* monoclinic gold phosphide (Au2P3) (No. 12), 1.5 GPa: LDA volume 17.9 Å³ per atom; vs experimental value: Au2P3 (C2/m) at ambient pressure: volume = 18.77 Å³/atom (diffraction)
* trigonal Al3 Bi1 P1 Sb1 (No. 156): PET-OMat-S (machine-learned potential) incompressibility 51 GPa
* GeSe (P63/mmc): PET-OMat-S (machine-learned potential) (remark: doubtful: it includes the strain energy of another functional's geometry) heat of formation -0.16 eV atom⁻¹; vs experimental value: GeSe (Pnma): formation enthalpy = -50.3 kJ/mol (298.15 K, fluorine combustion calorimetry)
* monoclinic Pt1 S2 Se2 W1 (No. 10): rVV10 volume 21.3 Å³ per atom
* Ge1 S1 Se1, 2D slab, in the SnSSe lattice: PBEsol (remark: doubtful) ionization potential (IP) 6.67 eV
* rhombohedral potassium niobium oxide (No. 160), +0.5% uniaxial deformation along [11-20]: RPBE calculated energy band gap 2.40 eV
* InGaAl2N4 (Cm), +2% biaxial strain in the (001) plane: PBEsol lattice parameter a 12.14 Å, b 3.287 Å, c-axis lattice parameter 5.568 Å, volumetric mass density 5.026 g cm⁻³, nearest-neighbor distance averaged over all atoms 1.942 Å, minimum first-shell distance around Al 1.888 Å
* trigonal iridium cobalt silicide (IrCo2Si6) (No. 164), 5 GPa: LDA DOS within ~0.2 eV of E_F 0.332 states/eV per atom